First-principles data

With LDA, we obtain for the (11-20) facet of AlCu intermetallic [R-3m] (9.6 Å film) a workfunction of 4.46 eV.

Calculations on iridium incorporated on the ruthenium sublattice (Ir_Ru) in TiVRuC (titanium vanadium ruthenium carbide) [P-3m1] (12.5% Ir) with LDA yield a mean density of states in a window of roughly ±0.4 eV centred on EF of 0.702 states/eV per atom.

Calculations on ordered In₀.₇₅Ga₀.₂₅Sb₀.₂₅P₀.₇₅ [R3m] with PET-MAD-S 1.6 (machine-learned potential) yield a polycrystalline longitudinal elastic wave velocity vl of 4.524 km s⁻¹, a transverse sound velocity vt of the polycrystalline aggregate of 2.482 km s⁻¹ and an elastic-constant Debye temperature TD of 276.8 K.

Calculations on the (11-20) facet of ZrRuN₂ (zirconium ruthenium nitride) [R-3m] (10.0 Å film) with PBE yield a specific surface energy of 2.68 J m-2.

In experiments on GeS (orthorhombic layered, Pnma), the ionisation energy is 5.74 eV (XPS). Calculations on a sheet of orthorhombic GeS [Pnma] (3 layers) with PBE0@PBE yield an ionization potential (IP) of 5.58 eV.

In experiments on MgSc2Ga2 (P4/mbm), a = 7.158, c = 3.917 Å (293 K, diffraction). Calculations on MgSc2Ga2 [P4/mbm] with PBEsol yield a lattice constant a of 7.185 Å and a c lattice constant of 3.757 Å.

In the lab, undoped Sn3SSe5 (alloy, P-3m1) shows an optical gap of 1.41 eV (300 K, piezoreflectance). Calculations on a neutral sulfur-site vacancy (V_S) in Sn₃SSe₅ [P3m1] (36-atom cell) with HSE06 yield a theoretical largest energy gap near the Fermi level of 0.920 eV and a theoretical electronic gap between occupied and empty levels of 0.920 eV.

With PBE, we obtain for the (110) facet of ordered In₀.₅Ga₀.₅N [I-42d] (3.4 Å film) an average nearest-neighbour interatomic distance of 1.908 Å, a distance between the top and bottom atomic planes of the slab of 1.930 Å and a shortest interatomic distance of 1.859 Å.

Calculations on ordered AlP₀.₅As₀.₅ [Pmn2₁] with MACE-MPA-0 (machine-learned potential) yield a lowest Γ-point phonon frequency excluding acoustic modes (imaginary reported as negative) of 96.07 1/cm.

With PBEsol, we obtain for ordered CdS₀.₈Se₀.₂ [Imm2] a heat of formation of -0.60 eV per atom.

With PET-OMAD-S (machine-learned potential), we obtain for Ta₂NbC₃ (tantalum niobium carbide) [Immm] a lowest Γ-point phonon frequency excluding acoustic modes (imaginary reported as negative) of 90.78 1/cm.

With vdW-DF-cx, we obtain for a neutral interstitial fluorine atom (Fᵢ) in ordered Mg₀.₅Zn₀.₅O [R-3m] (28-atom cell, from the pure elements) (remark: doubtful: it includes the strain energy of another functional's geometry) a defect formation enthalpy ΔHf of 2.77 eV.

Calculations on ZrCuSiAs [P4/nmm] with optB86b-vdW yield a mean density of states in a window of roughly ±0.4 eV centred on EF of 0.198 states/eV per atom.

With PBE, we obtain for Ga substituting for W in a sheet of WSe2 (1 in 12) (remark: doubtful: it includes the strain energy of another functional's geometry) a substitution energy of 3.52 eV.

With PBEsol, we obtain for the (101) facet of Cu₂GeSe₄ [I-42m] (9.5 Å film) an average nearest-neighbour interatomic distance of 2.314 Å, a distance between the top and bottom atomic planes of the slab of 8.564 Å and a shortest interatomic distance of 2.261 Å.

Calculations on a neutral native nitrogen interstitial (Nᵢ) in ordered In₀.₅Al₀.₂₅Ga₀.₂₅N [Pm] (32-atom cell) with PBE yield a largest atomic shift in the host crystal of 0.623 Å.

With PBEsol, we obtain for a neutral germanium-site vacancy (V_Ge) in ordered Si₀.₅Ge₀.₅ [R-3m] (64-atom cell, Ge-rich) (remark: doubtful) a defect formation enthalpy ΔHf of 2.27 eV.

With PBE, we obtain for the (110) surface of Ca4ZnO5 [I4/m] (5.3 Å film) an average nearest-neighbour interatomic distance of 2.148 Å, a distance between the top and bottom atomic planes of the slab of 3.938 Å and a shortest interatomic distance of 2.035 Å.

With PBE+D3(BJ), we obtain for the (100) facet of ordered Cd₀.₈Zn₀.₂S₀.₄Se₀.₆ [Imm2] (8.3 Å film) (remark: doubtful: it includes the strain energy of another functional's geometry) a specific surface energy of 0.49 J m-2.

With PBEsol, we obtain for carbon incorporated on the nitrogen sublattice (C_N) (next to 4 Nb and 2 Ta) in ordered Ta₀.₅Nb₀.₅N [Pmm2] (25% C) a mean density of states in a window of roughly ±0.4 eV centred on EF of 0.335 states/eV per atom.

In experiments on Fe3P (I-4), the ordered moment is 1.25 μB (Fe3P type, for Fe, Fe(III) site, neutron diffraction). Calculations on Fe3P [I-4] with PBE yield a mean density of states in a window of roughly ±0.4 eV centred on EF of 0.914 states/eV per atom, a spin polarisation in the vicinity of the Fermi level of -32.59 % and a maximum local spin moment of 2.210 Bohr magnetons.

With PBE0, we obtain for a 2D sheet of CdI2-type magnesium chloride (2 layers) a CBM depth below vacuum of 1.64 eV.

Calculations on a 2D sheet of ordered MoSe₁.₂₅S₀.₇₅ [Cm] (2 layers) with HSE06@PBE (remark: doubtful) yield a CBM depth below vacuum of 3.52 eV.

With PET-OMAD-S (machine-learned potential), we obtain for Sc₃In₂GaN₆ (scandium indium gallium nitride) [C2/m] a mean atomic volume of 11.3 Å3/atom.

With r²SCAN+rVV10, we obtain for the (010) surface of LiCoF4 [P21/c] (4.8 Å film) (remark: not the ground state) a theoretical VBM–CBM gap of 1.18 eV.

With PBE, we obtain for the (100) facet of LiBGeO₄ [I-4] (4.5 Å film) an ionization potential (IP) of 7.25 eV.

Calculations on the (010) surface of Mg2CdZnO4 [Cm] (5.1 Å film) with PBE yield an average nearest-neighbour interatomic distance of 1.954 Å, a distance between the top and bottom atomic planes of the slab of 3.613 Å and a shortest interatomic distance of 1.887 Å.

Calculations on the (010) surface of AgAlSSe [Cc] (8.2 Å film) with PBE yield an ionization potential (IP) of 5.77 eV.

Calculations on Mg₃Bi intermetallic [Pm-3m] with r²SCAN+D3(BJ) yield a mean density of states in a window of roughly ±0.4 eV centred on EF of 0.346 states/eV per atom.

Calculations on a neutral Mo vacancy in TaMoS2Se2 [P3m1] (24-atom cell) with LDA yield a mean density of states in a window of roughly ±0.4 eV centred on EF of 0.661 states/eV per atom.

Calculations on L12 PtAu3 [Pm-3m] with PBE (remark: doubtful) yield a mean density of states in a window of roughly ±0.4 eV centred on EF of 0.431 states/eV per atom.

Calculations on Pb substituting for In (next to 1 As and 3 P) in In6SbAs2P3 [P31m] (16.7% Pb) with HSE06 (remark: doubtful) yield a M_tot per cell of 0.250 Bohr magnetons and a maximum local spin moment of 0.024 Bohr magnetons.